Compound	Space group	System	Functional	Result	observed
hexagonal La2O2S	-	-	GW (G₀W₀@r2SCAN)	calculated minimum direct energy gap 4.92 eV; calculated direct band gap with SOC 4.88 eV	-
CoAlF5	Immm	-	DFT-HSE06	calculated minimum direct energy gap 5.19 eV	-
Pb4V2O4(Se2O5)(SeO3)4	Fdd2, orthorhombic	r2SCAN-optimized structure	G₀W₀@r2SCAN	calculated minimum direct energy gap 4.16 eV	-
K3TiV2O8	C2/m	-	DFT-HSE06	calculated minimum direct energy gap 1.60 eV	-
BiMnO3	C2/c	-	B3LYP	calculated minimum direct energy gap 2.67 eV	band gap 0.9 eV (monoclinic distorted perovskite, powder, soft X-ray emission and absorption)
YNiSb	F-43m	on the r2SCAN structure	G₀W₀@HSE06	calculated minimum direct energy gap 1.54 eV	-
IrSb3	Im-3	on the r2SCAN structure	G₀W₀@r2SCAN, plus r2SCAN's shift by spin-orbit coupling	calculated minimum direct energy gap 0.52 eV	-
Cu2CdSnTeSe3	Cm	-	GW (G₀W₀@HSE06)	calculated minimum direct energy gap 0.80 eV	-
chalcopyrite CuAlS2	I-42d	on the r2SCAN structure	G₀W₀@r2SCAN	calculated minimum direct energy gap 3.32 eV	band gap 3.5 eV (chalcopyrite)
Ca5Sb2P	Pnma, orthorhombic	-	DFT-HSE06	calculated minimum direct energy gap 1.06 eV; calculated band gap in the presence of spin-orbit coupling 0.80 eV	-
tetragonal AgGaS2	-	r2SCAN-optimized structure	G₀W₀@r2SCAN	calculated minimum direct energy gap 2.59 eV	band gap 2.55 eV (chalcopyrite)
Ba3Sr2Ti5O15	C2/m, monoclinic	r2SCAN-optimized structure	G₀W₀@r2SCAN, plus r2SCAN's shift by spin-orbit coupling	calculated minimum direct energy gap 3.37 eV	Ba0.6Sr0.4TiO3 (alloy, Pm-3m): smallest direct gap 3.55 eV (film, optical transmission)
PtAs2	Pa-3, cubic	r2SCAN-optimized structure	G₀W₀@r2SCAN, plus r2SCAN's shift by spin-orbit coupling	calculated minimum direct energy gap 1.16 eV	-
inverse spinel CuFe2O4	Imma	-	r2SCAN+U	calculated minimum direct energy gap 1.08 eV	-
Sr2LaWN4	Pmn21, orthorhombic	-	DFT-HSE06	calculated minimum direct energy gap 0.41 eV; calculated band gap in the presence of spin-orbit coupling 0.37 eV	-
K3NpSb3Se8	R-3m, rhombohedral	-	r2SCAN+rVV10	calculated minimum direct energy gap 1.10 eV	-